{"formula": "hexagonal intermetallic TaRu7", "sg": "P-6m2", "xc": "r²SCAN", "bulk modulus [GPa]": 313}
{"formula": "La5Ti3O12", "sg": "P21/c", "xc": "r2SCAN+U", "bulk modulus [GPa]": 154}
{"formula": "orthorhombic RbSb (rubidium antimonide)", "sg": "P212121", "xc": "r2SCAN+rVV10", "bulk modulus [GPa]": 15}
{"formula": "trigonal MoNaGeP3", "sg": "P3m1", "xc": "r2SCAN+rVV10", "bulk modulus [GPa]": 70}
{"formula": "monoclinic Cu4FeTiO6 (copper iron titanium oxide)", "sg": "Cm", "xc": "r2SCAN+U", "bulk modulus [GPa]": 144}
{"formula": "orthorhombic Be4Al5V3O16 (beryllium aluminum vanadium oxide)", "sg": "Pmn21", "xc": "r2SCAN+U", "bulk modulus [GPa]": 227}
{"formula": "rhombohedral intermetallic CoRh2", "sg": "R-3m", "xc": "r²SCAN", "bulk modulus [GPa]": 255}
{"formula": "rhombohedral Fe2Se3 (iron selenide)", "sg": "R-3c", "xc": "r²SCAN", "bulk modulus [GPa]": 71}
{"formula": "rhombohedral TiTaNb2C4 (titanium tantalum niobium carbide)", "sg": "R-3m", "xc": "r²SCAN", "bulk modulus [GPa]": 305}
{"formula": "rhombohedral Al2FeCu2LiO6", "sg": "R-3m", "xc": "r2SCAN+U", "bulk modulus [GPa]": 159}
{"formula": "orthorhombic HfSrO3", "sg": "Pnma", "xc": "r²SCAN", "bulk modulus [GPa]": 167}
{"formula": "orthorhombic Li3Nb3Mo4B20 (lithium niobium molybdenum boride)", "sg": "Immm", "xc": "r²SCAN", "bulk modulus [GPa]": 265}
{"formula": "B1 SrTe", "xc": "r2SCAN+rVV10", "bulk modulus [GPa]": 37, "measured": "bulk modulus = 39.5 GPa (powder)"}
{"formula": "tetragonal CaCu2B2O6", "sg": "I-42m", "xc": "r2SCAN+U", "bulk modulus [GPa]": 90}
{"formula": "Pb2ScOsO6", "sg": "Ima2", "xc": "r²SCAN", "bulk modulus [GPa]": 97}
{"formula": "orthorhombic Cd3TeSe2", "sg": "Imm2", "xc": "r2SCAN+rVV10", "bulk modulus [GPa]": 50}
{"formula": "cubic Mn4Ni3CuAs4 (manganese nickel copper arsenide)", "sg": "P-43m", "xc": "r²SCAN", "bulk modulus [GPa]": 121}
{"formula": "tetragonal GaBAs2", "sg": "I-42d", "xc": "r2SCAN+rVV10", "bulk modulus [GPa]": 103}
{"formula": "BaCa3TiAs4", "sg": "P-43n", "xc": "r²SCAN", "bulk modulus [GPa]": 48}
{"formula": "Mn3Fe8O16", "sg": "P2", "xc": "r2SCAN+U", "bulk modulus [GPa]": 171}
{"formula": "rhombohedral SnV7B8O24", "sg": "R-3", "xc": "r2SCAN+U", "bulk modulus [GPa]": 194}
{"formula": "tetragonal CuCo2O4 (copper cobalt oxide)", "sg": "I41/amd", "xc": "r²SCAN", "bulk modulus [GPa]": 217}
{"formula": "orthorhombic Mn7Ge (manganese germanide)", "sg": "Imm2", "xc": "r²SCAN", "bulk modulus [GPa]": 61}
{"formula": "GeV2O4", "sg": "Fd-3m", "xc": "r2SCAN+U", "bulk modulus [GPa]": 190}